Within r2SCAN meta-GGA, scheelite-type SrZnF4 ((100) plane strained biaxially by +0.5%) is found to have a unit-cell parameter c of 11.68 Å, a calculated density of 4.387 g/cm³, a nearest-neighbor distance averaged over all atoms of 2.018 Å, a minimum first-shell distance around Sr of 2.477 Å, a longest center-to-vertex distance in the Sr coordination polyhedron of 2.515 Å and a perpendicular strain ε_⊥ along the (100) normal of -0.639 %. Experimentally, unstrained SrZnF4 (I41/a) has a = 5.448, c = 11.657 Å (diffraction).
LaYO3 in R-3 (+1.5% biaxial strain in the (11-20) plane) was studied in HSE06 hybrid DFT, where its unit-cell parameter c equals 15.77 Å, its calculated density equals 5.646 g/cm³, its nearest-neighbor distance averaged over all atoms equals 2.282 Å, its minimum first-shell distance around Y equals 2.255 Å, its longest center-to-vertex distance in the Y coordination polyhedron equals 2.350 Å and its perpendicular strain ε_⊥ along the (11-20) normal equals -1.371 %.
Within r2SCAN meta-GGA, tetragonal Ag5Au2 in I4/mmm, tetragonal ((100) plane strained biaxially by -2%) is found to have a unit-cell parameter c of 28.63 Å, a calculated density of 13.02 g/cm³, a nearest-neighbor distance averaged over all atoms of 2.825 Å, a minimum first-shell distance around Au of 2.825 Å, a longest center-to-vertex distance in the Au coordination polyhedron of 2.943 Å and a perpendicular strain ε_⊥ along the (100) normal of 2.128 %.
Within DFT (PBEsol), tetragonal FeGaAl in I4mm, tetragonal (remark: doubtful) is found to have a unit-cell parameter c of 8.325 Å.
Within DFT (PBEsol), trigonal AgAuNiSb in P3m1, trigonal (remark: doubtful) is found to have a unit-cell parameter c of 8.567 Å.
rhombohedral KPdF6 in R-3m, rhombohedral (-1.2% strain applied along the [1-100] axis) was studied in r2SCAN meta-GGA, where its unit-cell parameter c equals 7.202 Å, its calculated density equals 3.796 g/cm³, its nearest-neighbor distance averaged over all atoms equals 1.987 Å, its minimum first-shell distance around K equals 2.716 Å, its longest center-to-vertex distance in the K coordination polyhedron equals 2.911 Å and its mean ε_trans equals 0.332 %.
Within HSE06 hybrid DFT, K2NiF4-type Ca2GeO4 in I4/mmm (+1.5% biaxial strain in the (100) plane) is found to have a unit-cell parameter c of 11.90 Å, a calculated density of 4.318 g/cm³, a nearest-neighbor distance averaged over all atoms of 2.003 Å, a minimum first-shell distance around Ca of 2.312 Å, a longest center-to-vertex distance in the Ca coordination polyhedron of 2.653 Å and a perpendicular strain ε_⊥ along the (100) normal of -0.928 %. In the lab, unstrained Ca2GeO4 (K2NiF4 type, I4/mmm) shows a = 3.7, c = 11.88 Å (298 K, X-ray powder diffraction) and a density of 4.42 g/cm³ (298 K, X-ray density, X-ray powder diffraction).
rhombohedral La8P3NS3 in R-3m, rhombohedral ((10-10) plane strained biaxially by -1%) was studied in DFT (PBEsol), where its unit-cell parameter c equals 19.86 Å, its calculated density equals 5.570 g/cm³, its nearest-neighbor distance averaged over all atoms equals 2.783 Å, its minimum first-shell distance around S equals 2.904 Å, its longest center-to-vertex distance in the S coordination polyhedron equals 2.941 Å and its perpendicular strain ε_⊥ along the (10-10) normal equals 0.974 %.